Q: What does r²SCAN give for Sc₅GaN₆ (C2/m, No. 12) (+3% biaxial strain in the (001) plane) (remark: doubtful: two programs disagree under PBEsol)?
A: The elastic strain energy is 28.86 meV/atom.

Q: What does GLLB-SC give for ScGa₂AlN₄ (Pm, No. 6) (+2.25% shear strain between [100] and [010])?
A: The calculated Eg is 4.43 eV.

When Sc2Te3 (Fddd) is measured, the volume is 29.41 Å³/atom (298 K, diffraction).
Task: estimate the r²SCAN result for scandium(III) telluride (Fddd, No. 70).
Answer: volume 30.4 Å³/atom

Q: What does r²SCAN give for TaOBr3 (Aem2) (remark: doubtful)?
A: The harmonic average of the effective mass of holes over crystal directions is 2.052 m0.

Q: What does EV93 give for C₈H₆Br₄ (P-1, No. 2)?
A: The average electron effective mass is 3.34 m0.

Q: What does OFR2 give for Fe₉Se₈ (Fm-3m, No. 225) (remark: doubtful: it includes the strain energy of another functional's geometry)?
A: The E_f is -0.19 eV/atom.

Q: What does r²SCAN give for PbSiN₂ (I-42d, No. 122) (remark: doubtful: two programs disagree under PBEsol)?
A: The E_f is -0.48 eV/atom.

As measured, ZrS (P4/nmm) has a volume of 19.88 Å³/atom (diffraction).
Q: What does LDA give for zirconium monosulfide (P6₃/mmc, No. 194)?
A: The volume is 16.8 Å³/atom.